{"formula": "Ru8Fe4B (ruthenium iron boride)", "sg": "Fd-3m, no. 227", "xc": "PBE", "energy of formation [eV/atom]": 0.33}
{"formula": "Fe4Co3Pt", "sg": "Cmmm", "xc": "MACE-MPA-0 (machine-learned potential)", "energy of formation [eV/atom]": -0.06}
{"formula": "WTiO4", "sg": "Cmmm", "xc": "r2SCAN", "remark": "doubtful: it includes the strain energy of another functional's geometry", "energy of formation [eV/atom]": -2.62}
{"formula": "MgY4ScRu2", "sg": "R-3m", "xc": "LDA", "remark": "doubtful: it includes the strain energy of another functional's geometry", "energy of formation [eV/atom]": -0.05}
{"formula": "Li2GeMoS6", "sg": "R3, no. 146", "xc": "PBEsol", "energy of formation [eV/atom]": -0.60}
{"formula": "InAs (indium arsenide)", "sg": "P63/mmc, no. 194", "measured": "InAs (F-43m): formation enthalpy = -57.8 kJ/mol", "xc": "PBEsol", "energy of formation [eV/atom]": -0.01}
{"formula": "Mn3Fe3GaGe", "sg": "P4mm", "xc": "r2SCAN", "remark": "doubtful: it includes the strain energy of another functional's geometry", "energy of formation [eV/atom]": -0.06}
{"formula": "HfZrSnSiSe8", "sg": "Pmmm", "xc": "MACE-MPA-0 (machine-learned potential)", "energy of formation [eV/atom]": -0.62}
{"formula": "Y3Sc2BN6", "sg": "P3m1", "xc": "PBE", "energy of formation [eV/atom]": -1.11}
{"formula": "SrTiN2", "sg": "P-6m2", "xc": "PBE", "energy of formation [eV/atom]": -0.37}
{"formula": "AgCoO2 (silver cobalt oxide)", "sg": "P4/mmm, no. 123", "xc": "BLYP", "remark": "not the ground state", "energy of formation [eV/atom]": -0.35}
{"formula": "VMoS2Te2", "sg": "P3m1, no. 156", "xc": "PBE+D3(BJ)", "energy of formation [eV/atom]": -0.60}
{"formula": "scheelite-type AgReO4", "measured": "formation enthalpy = -736.4 kJ/mol", "xc": "PBEsol", "energy of formation [eV/atom]": -1.20}
{"formula": "MgZnO2", "sg": "R-3m", "case": "R-3m order with 12% unlike pairs", "xc": "MACE-MPA-0+D3(BJ) (machine-learned potential)", "energy of formation [eV/atom]": -2.23}
{"formula": "GaAlNSb", "sg": "P3m1, no. 156", "xc": "vdW-DF", "remark": "doubtful: it includes the strain energy of another functional's geometry", "energy of formation [eV/atom]": -0.11}
{"formula": "CSi2O6", "sg": "C2, no. 5", "xc": "r2SCAN", "remark": "doubtful: it includes the strain energy of another functional's geometry", "energy of formation [eV/atom]": -2.33}
{"formula": "Zr7Nb2", "sg": "P-6m2", "xc": "r2SCAN", "remark": "doubtful: it includes the strain energy of another functional's geometry", "energy of formation [eV/atom]": 0.07}
{"formula": "CuSbOSe", "sg": "R3m", "xc": "PBEsol", "energy of formation [eV/atom]": -0.48}
{"formula": "BaPt2S3 (barium platinum sulfide)", "sg": "P41212, no. 92", "xc": "PBE", "energy of formation [eV/atom]": -0.99}
{"formula": "Pb2MnCdO4 (lead manganese cadmium oxide)", "sg": "P4/mmm, no. 123", "xc": "PBE", "energy of formation [eV/atom]": -1.07}
{"formula": "Ag2S (silver sulfide)", "sg": "P212121, no. 19", "measured": "Ag2S (acanthite, P21/c): formation enthalpy = -32.6 kJ/mol (298.15 K)", "xc": "PBEsol", "energy of formation [eV/atom]": -0.03}
{"formula": "Sr2BiTaO6 (strontium bismuth tantalum oxide)", "sg": "P21/c, no. 14", "xc": "vdW-DF-C09", "energy of formation [eV/atom]": -2.75}
{"formula": "RuNbO4 (ruthenium niobium oxide)", "sg": "Cmmm, no. 65", "xc": "PBE", "energy of formation [eV/atom]": -1.84}
{"formula": "ferroselite (FeSe2)", "measured": "formation enthalpy = -109 kJ/mol, or -0.376 eV per atom (give or take 0.052, at 298 K)", "xc": "PBE+D3(BJ)", "energy of formation [eV/atom]": -0.45}